Computed values

| crystal | symmetry | system | measured | theory | result |
|---|---|---|---|---|---|
| TiN | P63/mmc | - | TiN (Fm-3m): volume = 9.51 Å³/atom (diffraction) | HSE12 | mean atomic volume 9.6 Å^3/atom |
| CdSiP2 | I-42d | +2% biaxial strain in the (100) plane, other dimensions held | - | r²SCAN | ΔE vs. the undeformed cell 9.372 meV per atom; direction-averaged in-plane stress σ_ip (positive for tension) 3.389 GPa |
| SrLi4Sb2 | R-3m | - | - | r²SCAN | mean atomic volume 23.3 Å^3/atom |
| Sn2Zn2Se3Te | C2 | - | - | GGA-PBEsol | formation energy -0.37 eV atom⁻¹ |
| TiAl3-type InPd3 | - | pressurized to 2.5 GPa | - | SCAN | density of states within about 0.2 eV of the Fermi energy 0.379 states/eV per atom; mean magnitude of the group velocity on the Fermi surface 6.914 10⁵ m/s |
| AuPtCa2P2 | Amm2 | - | - | r²SCAN-L | density of states within about 0.4 eV of the Fermi energy 0.311 states/eV per atom |
| ordered Sr2ZnSb0.5As0.5Bi | Cm | - | - | GGA-PBEsol | bulk modulus K 33 GPa |
| Bi3CaSr | C2/c | - | - | r²SCAN | bulk modulus K 39 GPa |